Formula & Symmetry & System & Theory & Result & experiment \\
\hline
rhombohedral Si3C2 & R3m & boron dopant on a carbon site (site 4 of 4), 25% B & DFT-PBEsol & a 3.133 angstrom; cell parameter along the c axis 42.84 angstrom; average distance from the dopant site to its nearest neighbor 1.606 angstrom; volumetric strain based on volume per atom 3.489 % & - \\
trigonal GeSi2C3 & P3m1 & - & DFT-PBE & a 3.154 angstrom; cell parameter along the c axis 15.48 angstrom & - \\
trigonal ordered InP0.5As0.5 & P3m1 & - & DFT-PBEsol & a 4.221 angstrom; cell parameter along the c axis 6.938 angstrom; crystal density 5.204 g/cc; average nearest-neighbour interatomic distance 2.572 angstrom; shortest interatomic distance 2.555 angstrom & - \\
rhombohedral AgAu & R-3m & - & DFT-PBE & a 2.943 angstrom; cell parameter along the c axis 14.27 angstrom; crystal density 14.18 g/cc; average nearest-neighbour interatomic distance 2.923 angstrom; shortest interatomic distance 2.923 angstrom & - \\
rock-salt ScP & Fm-3m & - & DFT-r2SCAN & a 5.324 angstrom; crystal density 3.341 g/cc; average nearest-neighbour interatomic distance 2.662 angstrom; mean interatomic distance between phosphorus and its 6 nearest neighbouring atoms 2.662 angstrom & a = 5.309 Å (NaCl type, 298 K), density = 3.365 g/cm³ (NaCl type, powder, x-ray density) \\
Pd & Fm-3m & Cu substituting for Pd, 3.7% Cu & DFT-r2SCAN & a 3.901 angstrom; ⟨d_NN⟩ (dopant site, 12-fold coordination) 2.730 angstrom; volumetric strain based on volume per atom -0.953 % & - \\
α-Si3N4 & - & carbon dopant on a nitrogen site (site 2 of 4), 1 in 16 & DFT-PBEsol & a 7.865 angstrom; cell parameter along the c axis 5.570 angstrom; ⟨d_NN⟩ (dopant site, 3-fold coordination) 1.815 angstrom; volumetric strain based on volume per atom 1.147 % & - \\
Al2Ni & P-3m1 & - & DFT-PBEsol & a 2.779 angstrom; cell parameter along the c axis 6.061 angstrom; crystal density 4.616 g/cc; average nearest-neighbour interatomic distance 2.453 angstrom; mean interatomic distance between nickel and its 6 nearest neighbouring atoms 2.453 angstrom & - \\
Rb3Cl2Br & P-6m2 & - & DFT-PBE & a 4.668 angstrom; cell parameter along the c axis 12.52 angstrom & - \\
Se & P3121 & under -1% of biaxial strain in the (0001) plane & DFT-PBEsol & a 4.017 angstrom; cell parameter along the c axis 5.142 angstrom & unstrained Se (metallic, hexagonal A8, P3121): a = 4.364, c = 4.959 Å (298 K) \\
GaSb & - & - & DFT (LDA) & a 6.057 angstrom; crystal density 5.724 g/cc; average nearest-neighbour interatomic distance 2.623 angstrom; shortest interatomic distance 2.623 angstrom & a = 6.096 Å (zincblende, 300 K), density = 5.62 g/cm³ (zincblende) \\
omega-phase Ti & - & hafnium at a substitutional site (11-fold site), 5.56% Hf & DFT-PBEsol & a 4.533 angstrom; cell parameter along the c axis 2.808 angstrom; ⟨d_NN⟩ (dopant site, 11-fold coordination) 2.880 angstrom; volumetric strain based on volume per atom 1.623 % & - \\
trigonal ordered W0.5Mo0.5Se1.5Te0.5 & P3m1 & bismuth dopant on a molybdenum site, 1 in 4 & PBE+D3(BJ) & a 3.448 angstrom; cell parameter along the c axis 12.75 angstrom; ⟨d_NN⟩ (dopant site, 6-fold coordination) 2.766 angstrom; volumetric strain based on volume per atom 5.018 % & - \\
orthorhombic Ta2O5 & Pmmn & nitrogen dopant on an oxygen site (site 2 of 3), 5% N & DFT-PBEsol & a 3.846 angstrom; b 13.03 angstrom; cell parameter along the c axis 3.880 angstrom; ⟨d_NN⟩ (dopant site, 2-fold coordination) 1.975 angstrom; volumetric strain based on volume per atom 0.490 % & - \\
trigonal AlCuNi & P3m1 & platinum dopant on a nickel site, 1 in 9 & DFT-PBE & a 2.700 angstrom; cell parameter along the c axis 6.066 angstrom; ⟨d_NN⟩ (dopant site, 12-fold coordination) 2.656 angstrom; volumetric strain based on volume per atom 1.532 % & - \\
zinc-blende Si0.5Ge0.5 & F-43m & gallium dopant on a silicon site, 3.7% Ga & DFT-PBEsol & a 5.562 angstrom; ⟨d_NN⟩ (dopant site, 4-fold coordination) 2.425 angstrom; volumetric strain based on volume per atom 0.264 % & - \\
orthorhombic NiCo3Si8 & Fmmm & ruthenium dopant on a cobalt site (site 2 of 2), 1 in 6 & DFT-PBE & a 7.621 angstrom; b 7.626 angstrom; cell parameter along the c axis 10.90 angstrom; ⟨d_NN⟩ (dopant site, 8-fold coordination) 2.423 angstrom; volumetric strain based on volume per atom 2.372 % & - \\
tetragonal RuZrSr2O6 & I4/m & - & DFT-PBEsol & a 5.634 angstrom; cell parameter along the c axis 8.078 angstrom; crystal density 6.003 g/cc; average nearest-neighbour interatomic distance 2.111 angstrom; mean interatomic distance between strontium and its 12 nearest neighbouring atoms 2.837 angstrom & - \\
tetragonal GaAgTe2 & I-42d & - & DFT-PBEsol & a 6.306 angstrom; cell parameter along the c axis 12.00 angstrom & a = 6.301, c = 11.96 Å (chalcopyrite, 298 K) \\
Ni3Mn & - & film with its surfaces parallel to the (111) planes, about 8 Å thick & DFT-PBEsol & a 4.956 angstrom; average nearest-neighbour interatomic distance 2.446 angstrom; thickness excluding van der Waals radii 6.205 angstrom & - \\
Bi4P2Te5Se & P3m1 & - & DFT-PBEsol & a 4.185 angstrom; cell parameter along the c axis 22.91 angstrom & - \\
trigonal Sn3CGe2 & P3m1 & - & DFT-PBE & a 4.129 angstrom; cell parameter along the c axis 10.28 angstrom; crystal density 5.620 g/cc; average nearest-neighbour interatomic distance 2.452 angstrom; shortest interatomic distance 2.219 angstrom & - \\
NbMoS4 & P-6m2 & - & PBE+D3(BJ) & a 3.223 angstrom; cell parameter along the c axis 11.95 angstrom & - \\
Pb3ZrTi2O9 & Pm & - & DFT-PBEsol & a 5.797 angstrom; b 3.960 angstrom; cell parameter along the c axis 8.938 angstrom & - \\